InGa2Al3N6 (P3m1) by MACE-MPA-0 (machine-learned potential) → atomic volume 12 Å^3/atom
Hf8N5 (P-4m2), +3.6% uniaxial strain along [001] by r2SCAN → DOS within ~0.4 eV of E_F 0.413 states/eV per atom, uniaxial normal stress (compression negative) 9.702 GPa
HfNiSi2 (Pmm2), at 5 GPa by PBEsol → DOS within ~0.4 eV of E_F 0.401 states/eV per atom
NbSeTe (P-3m1) by r2SCAN → DOS within ~0.2 eV of E_F 0.938 states/eV per atom
ZrSSe (P3m1) by rev-vdW-DF2 → hole effective mass (harmonic mean over directions) 0.297 m_0, Hill shear modulus 24.65 GPa, aggregate Young's modulus Y (VRH) 59.97 GPa, C11 120.9 GPa, C12 24.91 GPa
ordered Cd0.5Zn0.5Se0.5Te0.5 (R3m), -1.2% biaxial strain in the (10-10) plane by PBE → lowest Γ-point phonon frequency excluding acoustic modes (imaginary reported as negative) 37.52 cm^-1
ordered AlP0.5As0.5 (R3m), +3% biaxial strain in the (0001) plane, other dimensions held by PBEsol → average nearest-neighbor distance 2.432 angstrom, minimum first-shell coordination distance d_min of P 2.394 angstrom, longest P–neighbour distance in the first coordination sphere 2.455 angstrom
Al2NP (Pmc21) by PET-MAD-S 1.6 (machine-learned potential) → compression modulus 133 GPa
BeZn5S5Te (P3m1) by PBE → mass per unit volume 4.189 g/cm³, average nearest-neighbor distance 2.320 angstrom, lattice parameter along the a axis 3.877 angstrom, unit-cell parameter c 19.00 angstrom, average of the 4 shortest interatomic distances from the Be site 2.337 angstrom
cubic ScN, at 10 GPa by PBEsol → atomic volume 11 Å^3/atom; vs expt.: ScN (Fm-3m) at ambient pressure: volume = 10.94 Å³/atom (diffraction)
LaSnRuTiO6 (F-43m) by PBE → formation enthalpy -2.2 eV atom⁻¹
ordered Cd0.5Zn0.5Se0.75Te0.25 (Cm) by PBEsol → atomic volume 26 Å^3/atom
Hf2NbN3 (I4/mmm), +2.4% uniaxial strain along [001] by MACE-MPA-0 (machine-learned potential) → atomic volume 12 Å^3/atom
BaSi2 (P4132), on the lattice of SrSi2 by PBE (remark: without LO-TO splitting) → highest phonon wavenumber at q = 0 (without LO–TO splitting) 405 cm^-1; vs expt.: BaSi2 (orthorhombic, Pnma): highest zone-centre phonon = 486 cm⁻¹ (film, Raman microscopy)
rutile FeF2 (P42/mnm), +1% uniaxial strain along [001] by r2SCAN → lowest Γ-point phonon frequency excluding acoustic modes (imaginary reported as negative) 63.66 cm^-1
TaAsO (P2_1/c) by PBE → formation enthalpy -1.2 eV atom⁻¹
Ta2Cl (C2/m) by LAK → DOS within ~0.2 eV of E_F 0.654 states/eV per atom, mean magnitude of the group velocity on the Fermi surface 4.101 10⁵ m/s
ScAs (Fm-3m), at 16 GPa by PBEsol → computed band-gap energy 0.0 eV
InGaAlSb3 (P3m1) by PBE → atomic volume 32 Å^3/atom
α-Ta2C (P-3m1), at 5 GPa by LDA → DOS within ~0.2 eV of E_F 0.240 states/eV per atom
Na3CuCl4 (P-43m) by PBE → atomic volume 27 Å^3/atom
HfTi3Nb2N6 (P4/mmm) by r2SCAN → formation enthalpy -1.7 eV atom⁻¹
TlInBi2F8 (Cm), -0.5% uniaxial strain along [100] by PBE → computed direct band gap 3.571 eV
NaTiO3 (P4mm) by r2SCAN → computed band-gap energy 0.0 eV
GeSc2Te4 (R-3m) by r2SCAN+D3(BJ) → lattice parameter along the a axis 3.915 angstrom, unit-cell parameter c 48.85 angstrom, mass per unit volume 5.169 g/cm³, average nearest-neighbor distance 2.800 angstrom
MgZn2O3 (P3m1) by r2SCAN → compression modulus 141 GPa
ordered Ge0.25Si0.75O2 (C2/m), +2% uniaxial strain along [001], other dimensions held by PBEsol → electron effective mass m* 0.41 m_0
rock-salt InN (Fm-3m) by r2SCAN → atomic volume 13 Å^3/atom; vs expt.: InN (P63mc): volume = 15.39 Å³/atom (diffraction)
Na2SnHfO4 (Cm) by rev-vdW-DF2 → computed band-gap energy 0.6 eV
SnSiWO6 (R3) by PBE → computed band-gap energy 1.3 eV
Ca2AuAs (Fm-3m), -1.5% biaxial strain in the (110) plane by PBE (remark: without LO-TO splitting) → highest phonon wavenumber at q = 0 (without LO–TO splitting) 200 cm^-1
SnWO5 (Pmn2_1) by PBE → longest O–neighbour distance in the first coordination sphere 2.089 angstrom